Computed values

r2SCAN shifted to the HSE06 gap predicts that Ag2Cu(NO3)4 [P-1] has a refractive index at 589 nm (at 15° from b) of 1.78, a refractive index at 589 nm (at 21° from a) of 1.81 and a refractive index at 589 nm (at 44° from c) of 1.85. r2SCAN+rVV10 shifted to the HSE06 gap predicts that C₆H₈Cu₂I₂N₂ [P1̄] has a refractive index at 589 nm (at 24° from a) of 1.95, a refractive index at 589 nm (at 50° from c) of 2.04 and a refractive index at 589 nm (at 36° from b) of 2.08. r2SCAN+U shifted to the HSE06 gap gives FeInF₃ [I4/mcm] a refractive index at 589 nm (across c) of 2.00 and a refractive index at 589 nm (along c) of 1.98. r2SCAN+rVV10 shifted to the HSE06 gap predicts that Ag₂Ge₃Br₈ [C2/m] has a refractive index at 589 nm (at 54° from c) of 2.56, a refractive index at 589 nm (at 34° from a) of 2.61 and a refractive index at 589 nm (along b) of 2.62. r2SCAN+rVV10 shifted to the HSE06 gap predicts that C₁₇H₁₆O₅ [P1̄] has a refractive index at 589 nm (at 13° from a) of 1.56, a refractive index at 589 nm (at 16° from b) of 2.03 and a refractive index at 589 nm (nearly perpendicular to the ab plane) of 2.72. r2SCAN shifted to the HSE06 gap gives BaAgF4 [C2/c] a refractive index at 589 nm (nearly perpendicular to the bc plane) of 1.68, a refractive index at 589 nm (at 6° from c) of 1.70 and a refractive index at 589 nm (along b) of 1.73. r2SCAN+rVV10 shifted to the HSE06 gap predicts that Sc(OH)Br₂·5H₂O [P1̄] has a refractive index at 589 nm (at 16° from a) of 1.60, a refractive index at 589 nm (at 44° from b) of 1.63 and a refractive index at 589 nm (at 46° from b) of 1.68. r2SCAN+rVV10 shifted to the HSE06 gap gives KAuPSe₂S [C2/m] a refractive index at 589 nm (at 10° from a) of 2.51, a refractive index at 589 nm (nearly perpendicular to the ab plane) of 2.66 and a refractive index at 589 nm (along b) of 2.98. r2SCAN+rVV10 shifted to the HSE06 gap gives TlHgPF₆ [Cm] a refractive index at 589 nm (along c) of 1.75, a refractive index at 589 nm (along b) of 2.00 and a refractive index at 589 nm (along a) of 2.10. r2SCAN+rVV10 shifted to the HSE06 gap predicts that Cs₄NpO₅ [I4/m] has a refractive index at 589 nm (across c) of 1.87 and a refractive index at 589 nm (along c) of 1.82. r2SCAN shifted to the HSE06 gap predicts that Y2ScSbO7 [Imma] has a refractive index at 589 nm (along a) of 1.98, a refractive index at 589 nm (along b) of 1.97 and a refractive index at 589 nm (along c) of 1.97. r2SCAN+rVV10 shifted to the HSE06 gap gives Cu2HgI4 [P-42m] a refractive index at 589 nm (across c) of 2.66 and a refractive index at 589 nm (along c) of 2.75. As measured, Cu2HgI4 (I-42m) has a refractive index of 2.168 (film, at 1064 nm). r2SCAN+rVV10 shifted to the HSE06 gap predicts that Pb4SeCl6 [Cm] has a refractive index at 589 nm (at 51° from a) of 2.51, a refractive index at 589 nm (along b) of 2.53 and a refractive index at 589 nm (at 20° from c) of 2.58. r2SCAN+rVV10 shifted to the HSE06 gap gives NaPb2NpTe4 [P2/m] a refractive index at 589 nm (at 54° from c) of 4.08, a refractive index at 589 nm (at 35° from a) of 4.43 and a refractive index at 589 nm (along b) of 4.58. r2SCAN shifted to the HSE06 gap predicts that K2Cu3PdF12 [C2] has a refractive index at 589 nm (at 14° from a) of 1.69, a refractive index at 589 nm (along b) of 1.77 and a refractive index at 589 nm (at 45° from c) of 1.96. r2SCAN shifted to the HSE06 gap predicts that Ca₂Nb₂O₇ [C2/m] has a refractive index at 589 nm (at 3° from a) of 1.86, a refractive index at 589 nm (nearly perpendicular to the ab plane) of 1.88 and a refractive index at 589 nm (along b) of 1.91. In experiments on Ca2Nb2O7 (P21), the refractive index is 2.17 (single crystal, greatest principal value). r2SCAN shifted to the HSE06 gap gives CuPtSbSe3 [P212121] a refractive index at 589 nm (along a) of 4.29, a refractive index at 589 nm (along b) of 4.38 and a refractive index at 589 nm (along c) of 4.37. r2SCAN shifted to the HSE06 gap predicts that PdP₃O₉ [P1̄] has a refractive index at 589 nm (at 3° from b) of 1.71, a refractive index at 589 nm (at 26° from a) of 1.79 and a refractive index at 589 nm (at 25° from c) of 1.83. r2SCAN shifted to the HSE06 gap predicts that Na4EuGe2S6 [C2] has a refractive index at 589 nm (perpendicular to the ab plane) of 2.07, a refractive index at 589 nm (along b) of 2.22 and a refractive index at 589 nm (along a) of 2.22. r2SCAN shifted to the HSE06 gap predicts that BaBeNpN₃ [P1̄] has a refractive index at 589 nm (at 32° from c) of 2.38, a refractive index at 589 nm (at 39° from a) of 2.81 and a refractive index at 589 nm (at 51° from a) of 2.91. r2SCAN shifted to the HSE06 gap gives MnSc₂S₄ [C2/m] a refractive index at 589 nm (at 25° from a) of 2.86, a refractive index at 589 nm (along b) of 2.90 and a refractive index at 589 nm (at 53° from c) of 3.03. r2SCAN shifted to the HSE06 gap predicts that Ca₂GaNbO₆ [C2/m] has a refractive index at 589 nm (along b) of 2.09, a refractive index at 589 nm (along a) of 2.11 and a refractive index at 589 nm (perpendicular to the ab plane) of 2.11. r2SCAN shifted to the HSE06 gap gives Li₄ZnReO₆ [C2] a refractive index at 589 nm (along b) of 0.20, a refractive index at 589 nm (along a) of 1.27 and a refractive index at 589 nm (perpendicular to the ab plane) of 2.30. r2SCAN shifted to the HSE06 gap gives RbNdCr₂O₈ [P3̄m1] a refractive index at 589 nm (across c) of 1.92 and a refractive index at 589 nm (along c) of 1.96. r2SCAN+U shifted to the HSE06 gap gives Ba₄CaCu₂Fe₄F₂₈ [C2] a refractive index at 589 nm (at 36° from a) of 0.99, a refractive index at 589 nm (along b) of 1.50 and a refractive index at 589 nm (at 37° from c) of 1.63. r2SCAN+rVV10 shifted to the HSE06 gap gives Sr₂SBr₂ [P3̄m1] a refractive index at 589 nm (across c) of 1.91 and a refractive index at 589 nm (along c) of 1.89. r2SCAN shifted to the HSE06 gap gives Ba3CaGe2O6 [P-3m1] a refractive index at 589 nm (across c) of 2.15 and a refractive index at 589 nm (along c) of 2.06. r2SCAN+rVV10 shifted to the HSE06 gap predicts that TlPb₂Cl₅ [P2₁/c] has a refractive index at 589 nm (along c) of 2.24, a refractive index at 589 nm (along b) of 2.24 and a refractive index at 589 nm (along a) of 2.27. r2SCAN+rVV10 shifted to the HSE06 gap gives C13H16O3 [P21] a refractive index at 589 nm (at 40° from a) of 1.64, a refractive index at 589 nm (along b) of 1.70 and a refractive index at 589 nm (at 33° from c) of 1.76. r2SCAN shifted to the HSE06 gap predicts that Zr₂ON₂ [Cc] has a refractive index at 589 nm (at 61° from a) of 2.63, a refractive index at 589 nm (along b) of 2.83 and a refractive index at 589 nm (at 28° from c) of 2.85. r2SCAN+U shifted to the HSE06 gap gives Ba2VO4 [Pnma] a refractive index at 589 nm (along a) of 2.01, a refractive index at 589 nm (along b) of 1.98 and a refractive index at 589 nm (along c) of 1.98. r2SCAN shifted to the HSE06 gap with spin–orbit coupling predicts that Na₄PoS [I4₁/amd] has a refractive index at 589 nm (across c) of 2.34 and a refractive index at 589 nm (along c) of 2.33.